| compound | symmetry | system | experimental value | theory | remark | result |
|---|---|---|---|---|---|---|
| SnSSe | P63mc | external pressure of 1 GPa | - | r2SCAN+D3(BJ) | - | D(E) averaged from about 0.2 eV below to about 0.2 eV above E_F 0.277 states/eV per atom |
| Tl2Y2S3O | Pm | biaxial ε_∥ = +1%, (001) plane | - | DFT (PBE) | doubtful | electron band mass 0.68 m_e |
| Sc2ZrSiO7 | Cm | - | - | DFT (PBE) | - | volumetric mass density 3.599 g/cm^3; avg. NN distance r_NN 1.841 Å; lattice constant a 6.610 Å; cell length b 8.754 Å; lattice parameter c 5.244 Å; β (conventional cell) 102.4 deg |
| Pd3Ir | C2/c | - | - | DFT (r2SCAN) | - | volumetric mass density 14.42 g/cm^3; avg. NN distance r_NN 2.695 Å; lattice constant a 9.544 Å; cell length b 5.524 Å; lattice parameter c 4.752 Å; β (conventional cell) 109.9 deg |
| ordered Ba0.5Sr0.5Hf0.5Ti0.5O3 | Pmmm | biaxial ε_∥ = -2%, (100) plane | - | HSE03 | - | theoretical E_g^dir 3.813 eV |
| Sn3Pb5Si4 | P3m1 | - | - | DFT (PBEsol) | - | volumetric mass density 7.183 g/cm^3; avg. NN distance r_NN 2.745 Å; lattice constant a 3.786 Å; lattice parameter c 28.02 Å; avg. NN distance at the Pb site (4 neighbors) 3.167 Å |
| Rb2TlBiCl6 | Fm-3m | - | - | HSE06@PBE | - | theoretical E_g^dir 2.377 eV |
| Ta2Mo4Co7 | R3m | - | - | DFT (r2SCAN) | doubtful | mean atomic volume 13.2 Å³/atom |
| ordered Ge0.75Si0.25O2 | P2/m | - | - | DFT (PBEsol) | - | electron band mass 0.29 m_e |
| zinc-blende indium monophosphide | F-43m | - | hole mass = 0.4 m_e (averaged) | DFT (r2SCAN) | - | harmonic average of the effective mass of holes over crystal directions 0.165 m_e |
| hcp Fe | P63/mmc | +2.25% shear strain between [1-100] and [11-20] | - | MEAM (force field) | - | strain energy per atom -2.424 meV per atom; shearing stress 0.098 GPa |
| Ta2MoC3 | C2/m | uniaxial [001] strain of +0.75% | - | DFT (PBEsol) | - | D(E) averaged from about 0.4 eV below to about 0.4 eV above E_F 0.398 states/eV per atom; strain energy per atom 0.883 meV per atom; uniaxial tensile stress (negative in compression) 3.602 GPa |
| YAs3O8 | Cm | - | - | DFT (PBEsol) | - | formation enthalpy -1.66 eV atom⁻¹ |
| ScHfMo2Ga2 | Amm2 | uniaxial [010] strain of -3% | - | DFT (PBEsol) | - | first-shell Mo bond distance (max.) 3.103 Å; avg. transverse strain ε_T 0.945 % |
| Hf4CN3 | Cmmm | - | - | DFT (LDA) | - | D(E) averaged from about 0.2 eV below to about 0.2 eV above E_F 0.275 states/eV per atom |
| sodium bromide | Pm-3m | - | NaBr (Fm-3m): formation enthalpy = -361 kJ/mol, or -1.871 eV/atom (compiled standard enthalpy) | DFT (PBE) | - | formation enthalpy -1.51 eV atom⁻¹ |